First-principles data

1. 3R-CuO₂Sc: HSE06 calculated maximum bandgap in the neighbourhood of the Fermi energy 3.631 eV, calculated energy of the lowest unoccupied state relative to the highest occupied state 3.631 eV [experimental value: optical gap 3.88 eV (3-layer polytype, powder, UV-vis absorption spectra)]
2. KLaGeSe4 [P21], neutral Se vacancy (site 1 of 4), 28-atom cell: HSE06 calculated maximum bandgap in the neighbourhood of the Fermi energy 2.427 eV, calculated energy of the lowest unoccupied state relative to the highest occupied state 2.427 eV
3. AlFO₄Sr₃ [I4/mcm, tetragonal], Ca on the Sr site (Ca_Sr) (10-fold site), 1 in 12: DD-PBE0 calculated maximum bandgap in the neighbourhood of the Fermi energy 6.939 eV, calculated energy of the lowest unoccupied state relative to the highest occupied state 6.939 eV
4. F₅SrY [C2/c, monoclinic], H on the F site (H_F) (2-fold site), 1 in 20: DD-r2SCANH calculated maximum bandgap in the neighbourhood of the Fermi energy 9.430 eV, calculated energy of the lowest unoccupied state relative to the highest occupied state 9.430 eV
5. As₄HgMgSi₂ [I-4, tetragonal], Sn on the As site (Sn_As), 1 in 20: r2SCAN calculated maximum bandgap in the neighbourhood of the Fermi energy 0.605 eV, calculated energy of the lowest unoccupied state relative to the highest occupied state 0.000 eV
6. BeSb₂Si [I-42d, tetragonal]: HSE06 calculated maximum bandgap in the neighbourhood of the Fermi energy 0.956 eV, calculated energy of the lowest unoccupied state relative to the highest occupied state 0.956 eV
7. Cd4ZnS5 [I-4], N substituting for S (next to 4 Cd), 20% N: LDA calculated maximum bandgap in the neighbourhood of the Fermi energy 0.755 eV, calculated energy of the lowest unoccupied state relative to the highest occupied state 0.000 eV
8. ReS₄Zr, neutral S vacancy (V_S) (site 2 of 3) in a sheet, 36-atom cell: r2SCAN calculated maximum bandgap in the neighbourhood of the Fermi energy 0.303 eV, calculated energy of the lowest unoccupied state relative to the highest occupied state 0.303 eV
9. ordered Cd₀.₈Zn₀.₂Te [I-4, tetragonal], neutral Te vacancy (V_Te) (next to 4 Cd), 30-atom cell: DD-PBE0+SOC calculated maximum bandgap in the neighbourhood of the Fermi energy 1.583 eV, calculated energy of the lowest unoccupied state relative to the highest occupied state 1.583 eV [experimental value: Cd0.8Zn0.2Te (alloy, F-43m): optical gap 1.57 eV (300 K, transmission cut-on energy, optical transmission)]
10. InN₄Sc₂Y [Cmmm, orthorhombic]: HSE06 calculated maximum bandgap in the neighbourhood of the Fermi energy 1.836 eV, calculated energy of the lowest unoccupied state relative to the highest occupied state 1.836 eV
11. Pt₂S₅Se₃Sn₂ [P3m1, trigonal], Ga on the Pt site (Ga_Pt) (next to 6 S), 1 in 6: HSE06+D3(BJ) calculated maximum bandgap in the neighbourhood of the Fermi energy 0.580 eV, calculated energy of the lowest unoccupied state relative to the highest occupied state 0.000 eV
12. AuLaS₂ [Pc, monoclinic], neutral native S interstitial (Sᵢ), 32-atom cell: evGW0@r2SCAN calculated maximum bandgap in the neighbourhood of the Fermi energy 2.853 eV, calculated energy of the lowest unoccupied state relative to the highest occupied state 2.853 eV
13. Nb₂O₅ (niobia) [P-1, triclinic]: HISS calculated maximum bandgap in the neighbourhood of the Fermi energy 4.598 eV, calculated energy of the lowest unoccupied state relative to the highest occupied state 4.598 eV [experimental value: Nb2O5 (phase not stated): band gap 3.41 eV]
14. LaO₂ [C2/m, monoclinic]: HSE06 calculated maximum bandgap in the neighbourhood of the Fermi energy 5.186 eV, calculated energy of the lowest unoccupied state relative to the highest occupied state 5.186 eV
15. In₆NP₅ [Pmm2, orthorhombic]: HISS calculated maximum bandgap in the neighbourhood of the Fermi energy 0.694 eV, calculated energy of the lowest unoccupied state relative to the highest occupied state 0.694 eV
16. Sr2GeO4 [Ama2]: HSE06 calculated maximum bandgap in the neighbourhood of the Fermi energy 4.974 eV, calculated energy of the lowest unoccupied state relative to the highest occupied state 4.974 eV